DFT results

1. Sc2Ge2Te5 (space group P3m1, No. 156), ordering with P3m1 symmetry, 36% of pairs unlike: r2SCAN (remark: doubtful: it includes the strain energy of another functional's geometry) formation energy from the elements -0.8 eV/atom
2. La2ScAlO6 (space group I4/m, No. 87), under biaxial strain of +2% in the (001) plane: HSE06 theoretical electronic band gap 5.1 eV
3. Pb2GaSbO6 (space group P4/mmm, No. 123): LDA Hill-averaged shear modulus GH 100.5 GPa, E_Hill 252.6 GPa, elastic stiffness c11 326.3 GPa, elastic stiffness c12 101.2 GPa, elastic stiffness c13 104.6 GPa
4. alpha-Ge3N4, under biaxial strain of +2% in the (0001) plane: r2SCAN average electron effective mass 0.24 m₀
5. In4Ga3As7 (space group R3m, No. 160), ordering with R3m symmetry, 14% of pairs unlike: WC (remark: doubtful: it includes the strain energy of another functional's geometry) formation energy from the elements -0.2 eV/atom
6. CdMn2ZnTe4 (space group Cm), -1% biaxial strain in the (001) plane: MACE-MPA-0 (machine-learned potential) energy relative to the unstrained structure 0.969 meV/atom, average in-plane stress (tensile positive) -0.467 GPa
7. HfZr3O8 (space group I-42m, No. 121), -2% [110] uniaxial strain: PET-MAD-S 1.6 (machine-learned potential) average volume per atom 11 A^3/atom
8. Sb2AsPF (space group C2/m), +1% biaxial strain in the (001) plane: PBE+D3(BJ) maximum distance from As to its first-shell neighbors 2.725 Å, εzz (z normal to the (001) plane) -0.741 %
9. GeSiAs2O (space group Cc): LDA mh* (harmonic average over directions) 0.503 m₀
10. SrHfP2 (space group R-3m, No. 166), at p = 0.5 GPa: WC theoretical electronic band gap 0.0 eV
11. zinc-blende GaSb (space group F-43m), +3% uniaxial strain along [111]: LDA lowest optical phonon frequency at Γ (imaginary shown as negative) 216.1 cm⁻¹
12. Pb2ZrTiO6 (space group Fm-3m, No. 225): mBJ theoretical minimum direct band gap 3.222 eV
13. HfW3Si3Ge (space group Pm): PBE formation energy from the elements -0.1 eV/atom
14. Ca2CoReO6 (space group I4/m, No. 87): PBE average volume per atom 12 A^3/atom
15. InGaPSb (space group R3m, No. 160), at p = 3 GPa: optB88-vdW bulk modulus B0 64 GPa
16. VSnSe4 (space group P-3m1, No. 164), +0.75% [11-20] uniaxial strain: LDA density of states within about 0.2 eV of the Fermi energy 0.460 states/eV per atom, spin polarization near the Fermi level 68.38 %, maximum local spin moment 1.559 Bohr magnetons
17. LaPbAlTiO6 (space group P4/nmm, No. 129): MACE-MPA-0 (machine-learned potential) average volume per atom 12 A^3/atom
18. KNa4LiSb2 (space group R-3m): r2SCAN (remark: doubtful: it includes the strain energy of another functional's geometry) formation energy from the elements -0.6 eV/atom
19. fluorite-type CoSi2 (space group Fm-3m, No. 225): r2SCAN+rVV10 average volume per atom 12 A^3/atom; vs observed: volume 12.87 Å³/atom (diffraction)
20. GaFeO3 (space group R32, No. 155), under biaxial strain of +1.2% in the (11-20) plane: optB88-vdW (remark: not the ground state) magnetic moment 1.0 μB per atom; vs observed: unstrained GaFeO3 (orthorhombic Pc2_1n, Pna21): saturation moment per atom 0.09 μB (ceramic, 5 K, vibrating sample magnetometry)
21. defect chalcopyrite CdAl2S4 (space group I-4): PBEsol+D3 average electron effective mass 0.26 m₀
22. MgPbZnS3 (space group P3m1): PW91 average electron effective mass 0.28 m₀
23. Mo4S3Se4Te (space group Pm, No. 6), under uniaxial strain of +1% in the [010] direction, other dimensions fixed: GFN1-xTB (tight binding) (remark: doubtful: it relaxed to a cell whose proportions differ from the given one's by over 8%) energy relative to the unstrained structure 0.750 meV/atom, applied uniaxial stress (σ > 0 for tension) 1.266 GPa
24. orthorhombic SiS2 (space group Ibam, No. 72), at p = 2 GPa: PBE+D3(BJ) lattice parameter a 5.202 Å, unit-cell parameter b 9.014 Å, lattice parameter c 5.456 Å, crystallographic density Dx 2.394 g/cm^3, mean nearest-neighbour (NN) spacing 2.131 Å, distance from silicon to the closest atom in its first coordination shell 2.131 Å; vs observed: SiS2 (Ibam): a = 5.564 Å (structure determination, on the paper's own axes); SiS2 (Ibam) at ambient pressure: density 2020 kg/m³ (298 K)